DFT results

* SrMgCu2Zn2 in P-3m1, #164: HSE06 DOS within ~0.2 eV of E_F 0.372 states/eV per atom
* 2H-Si, +1.5% (10-10) biaxial strain: PBEsol mean atomic volume 21 A^3/atom [expt.: unstrained Si (Fd-3m): volume = 20.02 Å³/atom (diffraction)]
* InFeBr6 in P-1, #2: PBEsol transverse wave speed c_T in a polycrystalline solid 1.861 km/s, θ_D from the mean sound velocity 205.5 K
* CsNO2 in C2, #5: HSE06 (remark: doubtful) electron effective mass 3.86 m_0
* ordered Ga0.4Al0.6P in R3m, #160, pressurized to 2 GPa: r2SCAN (remark: without LO-TO splitting) highest phonon wavenumber at q = 0 (without LO–TO splitting) 483 cm⁻¹
* SrAuZn2Si in Fmm2, #42: LDA DOS within ~0.4 eV of E_F 0.315 states/eV per atom, mixing energy relative to SrAuZn3 and SrAuSi3 in the I4mm structure -78.50 meV/atom
* SnSi3GeO9 in C2, #5: HISS mean atomic volume 12 A^3/atom
* D022 NbAl3, uniaxially strained by -1.5% along [100], zero transverse strain: revTPSS DOS within ~0.2 eV of E_F 0.157 states/eV per atom, average Fermi velocity 2.965 10⁵ m/s, elastic strain energy 3.034 meV/atom, tension-positive uniaxial stress -4.034 GPa
* MnNi2CuN in P4/mmm: HSE06 (remark: not the ground state) bulk modulus K 153 GPa
* Hf2SnAs3 in P-4m2: PBEsol DOS within ~0.2 eV of E_F 0.302 states/eV per atom, VRH shear modulus G 51.82 GPa, E_VRH 135.1 GPa, elastic stiffness constant C11 185.2 GPa, elastic stiffness constant C12 105.8 GPa, elastic stiffness constant C13 57.90 GPa
* Mg2Al2S3Te2 in P-3m1, #164, -2.4% (0001) biaxial strain: rVV10 mean atomic volume 24 A^3/atom
* CsRbO2 in C2221: r2SCAN reciprocal of the direction-averaged inverse hole effective mass 4.557 m_0, maximum phonon frequency at Γ (simulation cell) 825.3 cm⁻¹, mixing energy relative to CsO and RbO in the Cmce structure 6.354 meV/atom